First-principles data

InGaPBi [Cc, monoclinic] by PBEsol+D3(BJ) (remark: doubtful: it includes the strain energy of another functional's geometry) → formation energy -0.03 eV/atom
Sr2P [Pnnm, orthorhombic] by HSE → volume per atom 39.1 A^3/atom
Ba2SeTe [R-3m, rhombohedral] by HSE → calculated smallest direct gap 2.702 eV
SnGeSTe [R3m] by MACE-MPA-0 (machine-learned potential) → second-order elastic constant C44 15.84 GPa, isotropic Poisson ratio (VRH) 0.317, polycrystalline longitudinal sound velocity 3.194 km/s, transverse sound velocity vt of the polycrystalline aggregate 1.655 km/s, Debye characteristic temperature from elastic data 182.9 K
Mo3NbTa2C3 [P3m1, trigonal] by GGA-PBEsol → formation energy -0.42 eV/atom
Nb2CN [Pmma, orthorhombic] by r²SCAN → formation energy -0.96 eV/atom
CuCaC2 [Amm2, orthorhombic] by GGA-PBEsol (remark: without LO-TO splitting) → highest optical phonon frequency at Γ 1519 cm⁻¹
KBrI2 [P63/mmc] by GGA-PBEsol → formation energy -0.93 eV/atom
Ga4SiGe3P4 [Cm] by GGA-PBEsol → volume per atom 20.8 A^3/atom
CrMoIr8 [P4/m] by GGA-PBEsol → magnetization M 0.07 μB/atom
CdMg2O3 [P-3m1, trigonal] by DFT-LDA → volume per atom 10.2 A^3/atom
VHfS2Te2 [P-6m2, hexagonal] by SCAN → magnetization M 0.17 μB/atom
SnCu5 [F-43m, cubic] by r²SCAN → formation energy 0.09 eV/atom
W3SSe5 [P3m1, trigonal] by rVV10 → B0 48 GPa
KRb2CsH4 [Cmmm, orthorhombic] by AM05 → harmonic mean of the directional hole effective masses 0.894 m₀, ΔE_mix vs. Cmmm Rb3KH4 and Cmmm Cs3KH4 1.166 meV per atom
Mg4Se7O [R3] by GGA-PBEsol → B0 55 GPa
CrLaO4 [I41/a, tetragonal] by r²SCAN → formation energy -2.82 eV/atom
NaLaSeTe [R-3m, rhombohedral] by GGA-PBEsol → harmonic mean of the directional hole effective masses 1.447 m₀
W5V3 [Im-3m, cubic], +1.5% equibiaxial strain in (110) by PET-OMat-S (machine-learned potential) (remark: without LO-TO splitting) → highest optical phonon frequency at Γ 289 cm⁻¹
AlVO4 [Cmcm] by r²SCAN → density ρ 3.647 g/cm3, avg. NN distance rNN 1.739 Å, lattice constant a 5.498 Å, lattice constant b 8.070 Å, unit cell dimension c 5.825 Å, average distance d_avg from Al to the 6 nearest atoms 1.914 Å
Co3ScB2 [P6/mmm, hexagonal] by MS-B86bl → volume per atom 10.1 A^3/atom; vs experiment: volume = 10.23 Å³/atom (diffraction)
Ni2CuIn [I4/mmm] by SevenNet-0 (machine-learned potential) → B0 155 GPa
FeCo2Ge [P4/mmm] by MACE-MPA-0 (machine-learned potential) → highest zone-center phonon frequency of the computed cell 275.1 cm⁻¹
SnTe [P63/mmc] by MS1 → E − E_rocksalt 140.6 meV per atom
Ir5Re [Cmmm, orthorhombic], +1.5% equibiaxial strain in (001) by PET-OMAD-S (machine-learned potential) (remark: without LO-TO splitting) → highest optical phonon frequency at Γ 195 cm⁻¹
AlZnAsO [Pca21, orthorhombic] by r²SCAN → conduction-band effective mass 0.16 m₀
chalcopyrite ZnSnP2 [I-42d] by GLLB-SC → calculated smallest direct gap 1.620 eV; vs experiment: band gap = 1.45 eV (chalcopyrite)
MgAu2Al [P4/mmm] by PET-OMat-S (machine-learned potential) → volume per atom 17.3 A^3/atom
Ir2Mn [Cmmm, orthorhombic], +3.6% [010] uniaxial strain by DFT-LDA (remark: doubtful) → energy difference ΔE with respect to the unstrained lattice 20.71 meV per atom, longitudinal stress in uniaxial tension (+) or compression (−) 12.92 GPa
KMgAuSe2 [P2/c] by MS1 → formation energy -1.01 eV/atom
HP-SnPdLa, +1.5% [11-20] uniaxial strain by DFT-LDA → D(E) averaged from about 0.2 eV below to about 0.2 eV above EF 0.303 states/eV per atom
ZnPd2Cu [Fm-3m], +1.6% biaxial strain in the (110) plane by HSE03 → D(E) averaged from about 0.2 eV below to about 0.2 eV above EF 0.132 states/eV per atom, energy difference ΔE with respect to the unstrained lattice 5.383 meV per atom, mean in-plane normal stress in the tension-positive convention 3.794 GPa